γ-Ta<sub>5</sub>Si<sub>3</sub>, neutral missing Si atom, 32-atom simulation cell by DFT (PBEsol) -> D(E) averaged from about 0.4 eV below to about 0.4 eV above E<sub>F</sub> 0.631 states/eV per atom
cubic Zn<sub>3</sub>CdO<sub>4</sub> (Pm-3m, No. 221) by DFT (PBEsol) -> volume 10.6 Å³/atom
beta-LiPb (Pm-3m, No. 221), neutral missing Li atom, 32-atom simulation cell by DFT (r2SCAN) -> average outward displacement of the defect's nearest neighbors -0.089 Å, max. displacement of host atoms 0.089 Å
tetragonal Cu<sub>4</sub>SbAs (P4mm, No. 99), neutral missing Cu atom (next to 1 As, 4 Cu and 4 Sb), relative to the pure elements, supercell of 24 atoms by MACE-MPA-0 (machine-learned potential) -> ΔE<sub>f</sub> 0.05 eV
orthorhombic MgCd<sub>3</sub>HgTe<sub>5</sub> (Imm2, No. 44) by DFT (PBE) -> volume 36.0 Å³/atom
NbW (Cmmm), (010) surface, 9.0 Å film by DFT (PBEsol) (remark: doubtful: it includes the strain energy of another functional's geometry) -> surface energy 2.90 J/m^2
trigonal PdPt<sub>3</sub>Hg<sub>2</sub>Te<sub>6</sub> (P-3m1, No. 164) by PW91 -> D(E) averaged from about 0.4 eV below to about 0.4 eV above E<sub>F</sub> 0.277 states/eV per atom, enthalpy of mixing ΔH<sub>mix</sub> from the P-3m1 end members Pt<sub>2</sub>HgTe<sub>3</sub> and Pd<sub>2</sub>HgTe<sub>3</sub> 0.586 meV per atom
monoclinic In<sub>2</sub>SeS (Cm, No. 8) by PBE+D3(BJ) -> average spacing between neighboring layers 8.201 Å
trigonal SrAlSnH (P3m1, No. 156), Si on the Sn site, 1 out of 9 by PET-OMat-S (machine-learned potential) -> substitution energy E<sub>sub</sub> 0.19 eV
cubic MgO (Fm-3m, No. 225), (001) facet, film thickness 10.5 Å by PW91 -> electron affinity (EA) 1.68 eV; vs experimental value: MgO (Fm-3m): electron affinity = 1 eV
monoclinic HfZrO<sub>4</sub> (P2<sub>1</sub>, No. 4), (001) facet, film thickness 5.2 Å by DFT (PBEsol) -> E<sub>vac</sub> − E<sub>VBM</sub> 3.87 eV
cubic SiP<sub>2</sub>, C on the P site, 1 out of 16 by DFT (LDA) -> substitution energy E<sub>sub</sub> 2.05 eV
cubic LaSc<sub>3</sub>Co<sub>4</sub>Te<sub>4</sub> (P-43m, No. 215) by DFT (PBEsol) (remark: doubtful: it includes the strain energy of another functional's geometry) -> formation energy from the elements -0.76 eV atom⁻¹
orthorhombic W<sub>2</sub>MoSi<sub>6</sub> (Fmmm, No. 69), neutral missing Si atom (next to 1 Mo, 5 Si and 4 W), 27-atom simulation cell by DFT (r2SCAN) -> D(E) averaged from about 0.4 eV below to about 0.4 eV above E<sub>F</sub> 0.345 states/eV per atom
rock-salt CdSe, (001) facet, film thickness 8.6 Å by PW91 (remark: doubtful) -> D(E) averaged from about 0.2 eV below to about 0.2 eV above E<sub>F</sub> 0.196 states/eV per atom
tetragonal K<sub>3</sub>BaSe<sub>2</sub>Cl (P4/mmm, No. 123), S on the Cl site, 1 out of 4 by PBEsol+D3 -> calculated widest band gap in the vicinity of the Fermi level 1.444 eV, calculated energy gap between occupied and unoccupied states 0.000 eV
monoclinic RbAgHfTe<sub>3</sub> (P2<sub>1</sub>/m, No. 11) by DFT (PBE) -> volume 33.6 Å³/atom; vs experimental value: volume = 31.51 Å³/atom (diffraction)
orthorhombic PdNiSi<sub>2</sub> (Pmm2, No. 25) by DFT (LDA) (remark: doubtful: it includes the strain energy of another functional's geometry) -> formation energy from the elements -0.51 eV atom⁻¹
tetragonal Li<sub>4</sub>SrN<sub>2</sub> (I4<sub>1</sub>/amd, No. 141), (110) facet, film thickness 6.7 Å by WC -> surface energy 1.58 J/m^2
hexagonal Ni<sub>2</sub>AsI (P-6m2, No. 187) by DFT (LDA) -> lowest Γ-point phonon frequency excluding acoustic modes (imaginary reported as negative) 91.32 1/cm
orthorhombic ZnCl<sub>2</sub> (Pna2<sub>1</sub>, No. 33), (010) facet, film thickness 11.7 Å by HSE06@PBE -> E<sub>vac</sub> − E<sub>VBM</sub> 8.65 eV
4H-GaSe, freestanding sheet, 4 monolayers by PBE+D3(BJ) -> E<sub>vac</sub> − E<sub>VBM</sub> 5.24 eV; vs experimental value: GaSe (phase not stated): ionisation energy = 5.4 eV
zinc-blende GaN (F-43m), (110) surface, 8.0 Å film by DFT (PBE) -> electron affinity (EA) 4.32 eV; vs experimental value: GaN (P63mc): electron affinity = 4.1 eV
orthorhombic SiO<sub>2</sub> (Pna2<sub>1</sub>, No. 33), (010) facet, film thickness 10.7 Å by PW91 -> E<sub>vac</sub> − E<sub>VBM</sub> 8.11 eV; vs experimental value: SiO2 (amorphous): ionisation energy = 9.4 eV